With DFT-PBEsol, we obtain for BVO4 (space group No. 65) an enthalpy of formation of -1.9 eV per atom.

With GFN1-xTB (tight binding), we obtain for β-tin silicon a volume of 17 Å3/atom. As measured, Si (Fd-3m) has a volume of 20.02 Å³/atom (diffraction).